At the GGA-PBEsol level, PdSnBiSb (space group Pm) shows a Pd-site bond length averaged over the 4 nearest neighbours of 2.642 Å. According to rev-vdW-DF2, sulfurous anhydride (space group P4_2/mnm) has an electronic density of states near the Fermi level (within about 0.2 eV) of 0.101 states/eV per atom and an energy relative to the Aea2 phase of 1009 meV/atom. At the GGA-PBEsol level, Rh2O3(II)-type diiron trioxide (-2.25% biaxial strain in the (100) plane) (remark: doubtful) shows a volume per atom of 8.0 Å³/atom. When unstrained Fe2O3 (R-3c) is measured, the volume is 10.06 Å³/atom (diffraction). According to r2SCAN+D3(BJ), C12H16CdN2S8 (space group C2/m) (-1.6% biaxial strain in the (010) plane) has a lattice constant a of 16.41 Å, a cell length b of 8.052 Å, a c lattice constant of 9.192 Å, a density of 1.765 g/cc, an average nearest-neighbor distance of 1.312 Å and a min. N–1NN distance of 1.331 Å. According to GGA-PBEsol, a sheet of Sn2SeTe (+2% biaxial strain in its plane) has an IP of 4.35 eV. At the HSE06 hybrid DFT level, manganese germanium nitride (space group P6_3/mmc) shows a volume per atom of 10.6 Å³/atom. At the HSE06 hybrid DFT level, Hf3Pd2Pb3 (space group P-62m) shows an electronic density of states near the Fermi level (within about 0.2 eV) of 0.454 states/eV per atom. According to LDA+U, GdPdSn (space group P-62m) (on the lattice of GdPdAl) has a calculated VBM–CBM gap of 0.00 eV. At the vdW-DF-cx level, Ru2B3 (space group P6_3/mmc) shows an electronic density of states near the Fermi level (within about 0.2 eV) of 0.208 states/eV per atom. At the MACE-MPA-0 (machine-learned potential) level, La2LuNiAl3Ge2 (space group Amm2) (+2% uniaxial strain along [010]) shows a total energy per atom referenced to zero strain of 1.055 meV/atom and an axial stress under uniaxial loading (tensile positive) of 0.802 GPa. According to r2SCAN meta-GGA, Ti3Ir (space group P4/mmm) has a longitudinal wave velocity of the polycrystalline aggregate of 5.473 km s⁻¹, an isotropic aggregate V_S of 2.800 km s⁻¹ and a Debye temperature derived from elastic moduli of 375.1 K. Measurements on Ti3Ir (Pm-3n) find a Debye temperature of 239 K (polycrystal, calorimetric, T³ term of the low-temperature heat capacity). At the GGA-PBEsol level, hexagonal lanthanum sesquioxide (space group P-3m1) (-1% uniaxial strain along [11-20]) shows a lattice constant a of 3.913 Å, a c lattice constant of 6.053 Å, a density of 6.797 g/cc, an average nearest-neighbor distance of 2.411 Å, a min. La–1NN distance of 2.344 Å and a largest La–ligand distance in the first coordination shell of 2.735 Å. When La2O3 (P-3m1 lanthanum oxide) is measured, a = 3.937, c = 6.132 Å (powder XRD). When unstrained La2O3 (P-3m1) is measured, the density is 6.51 g/cm³ (approximate). At the LMBJ level, MgB2S4 (space group I4/m) shows a m_e* of 0.65 m_e. At the r2SCAN meta-GGA level, Al3BAs4 (space group R3m) shows a volume per atom of 20.7 Å³/atom. At the MACE-MPA-0 (machine-learned potential) level, KLi3S2 (space group R-3m) shows a G_Hill of 12.59 GPa, an E_VRH of 32.65 GPa, an elastic modulus C11 of 58.61 GPa, an elastic modulus C12 of 30.45 GPa, an elastic modulus C13 of 0.62 GPa and an elastic modulus C33 of 63.80 GPa. According to MACE-MPA-0 (machine-learned potential), Ti4InPbN2 (space group P-6m2) (-3.6% biaxial strain in the (0001) plane) has a total energy per atom referenced to zero strain of 36.32 meV/atom and a mean biaxial stress (tension positive) of -11.36 GPa. At the GGA-PBEsol level, NaCu2InTiSe4 (space group P-42m) (on the lattice of Cu2AgInTiSe4) shows a m_e* of 0.62 m_e. According to DFT-LDA, MnMo7 (space group P4/mmm) (+0.8% biaxial strain in the (100) plane) has an electronic density of states near the Fermi level (within about 0.2 eV) of 0.908 states/eV per atom, a spin polarization around the Fermi energy of 12.66 % and a largest on-site spin moment of 0.534 Bohr magnetons. At the HSE06+BSE level, CO2 (space group R-3m) (at 0.5 GPa) shows a median energy of optical transitions of 11.07 eV. According to HSEsol, BaNiPdP4 (space group I-4m2) (-1.5% uniaxial strain along [100]) has an electronic density of states near the Fermi level (within about 0.2 eV) of 0.221 states/eV per atom, a total energy per atom referenced to zero strain of 0.985 meV/atom and an axial stress under uniaxial loading (tensile positive) of -0.936 GPa. According to GGA-PBEsol, NbFe2Ni8 (space group C2/m) has a volume per atom of 11.1 Å³/atom. At the PET-OMat-S (machine-learned potential) level, In4BPSb4 (space group R3m) (remark: without LO-TO splitting) shows a top zone-centre optical mode of 506 cm^-1. At the PET-OMAD-S (machine-learned potential) level, Bi2GeO5 (space group Cmc2_1) (-2% biaxial strain in the (100) plane) shows a total energy per atom referenced to zero strain of 3.767 meV/atom and a mean biaxial stress (tension positive) of -2.336 GPa. According to PET-OMAD-S (machine-learned potential), rock salt lutetium monobismuthide (-0.5% uniaxial strain along [001]) (remark: without LO-TO splitting) has a top zone-centre optical mode of 103 cm^-1.